1. PbSb2O6 [R-3m], at 4.5 GPa: r²SCAN me* 2.80 mₑ
2. BiO₆Sn₂Ta [R-3]: MACE-MPA-0 (machine-learned potential) cell volume per atom 15.6 Å3/atom
3. NSn₆ [P-31c]: rev-vdW-DF2 formation enthalpy 0.21 eV atom⁻¹
4. AgCuGa₂Se₄ [I-4], (001) in-plane biaxial strain of +2%, no out-of-plane cell relaxation: GGA-PBEsol mean nearest-neighbour (NN) spacing 2.472 angstrom, shortest Ga nearest-neighbour distance 2.465 angstrom, longest center-to-vertex distance in the Ga coordination polyhedron 2.481 angstrom
5. Ba3HfSn2S9 [Cmmm], on the lattice of Pb3HfSn2S9: GGA-PBE (remark: doubtful) density of states N(E) averaged over approximately EF ± 0.4 eV 0.223 states/eV per atom
6. ordered In₀.₅Ga₀.₅S₀.₂₅Se₀.₇₅ [P3m1]: PBE+D3(BJ) lattice parameter a 3.843 angstrom, length of lattice vector c 16.25 angstrom, volumetric mass density 5.097 g/cc, mean nearest-neighbour (NN) spacing 2.540 angstrom, shortest Se nearest-neighbour distance 2.500 angstrom, longest center-to-vertex distance in the Se coordination polyhedron 2.619 angstrom
7. PTa [P-6m2]: PET-OMat-S (machine-learned potential) single-crystal elastic constant C44 192.6 GPa, isotropic Poisson ratio (VRH) 0.236, longitudinal wave speed cL in a polycrystal 5.755 km/s, aggregate shear-wave velocity VS 3.381 km/s, elastic Debye temperature θD 443.4 K
8. CaO₄Sn₂Zn [I4mm], (001)-plane biaxial strain: +2%: PBE+D3(BJ) calculated bandgap 1.51 eV
9. O₄TaV [P-42₁m]: PET-OMat-S (machine-learned potential) single-crystal elastic constant C44 70.26 GPa
10. AgCo₂Cu [P2/m], (001) in-plane biaxial strain of +2.25%, no out-of-plane cell relaxation: EAM (force field) total energy per atom referenced to zero strain 12.86 meV per atom, mean biaxial stress (tension positive) 6.700 GPa
11. WSSe, sheet, +3% uniaxial strain in its plane, at right angles to a shortest lattice vector, other dimensions held: PET-OMat-S (machine-learned potential) total energy per atom referenced to zero strain 9.769 meV per atom, uniaxial stress as force per unit width (positive for tension) 3.336 N/m
12. ordered Hf₀.₂₅Ti₀.₇₅O₂ [Cmmm], (100)-plane biaxial strain: +3%: HSE calculated minimum direct band gap 3.476 eV
13. AsClCuGa [R3m]: PBE+D3(BJ) formation enthalpy -0.05 eV atom⁻¹
14. IrO₃Ti [R-3]: GGA-PBE density of states N(E) averaged over approximately EF ± 0.2 eV 0.611 states/eV per atom
15. ordered Zr₀.₅Ti₀.₅Se₂ [P2/m]: DFT-LDA cell volume per atom 21.9 Å3/atom; vs measured: volume = 23.13 Å³/atom (diffraction)
16. B₂NSb [P-3m1]: LAK density of states N(E) averaged over approximately EF ± 0.2 eV 0.246 states/eV per atom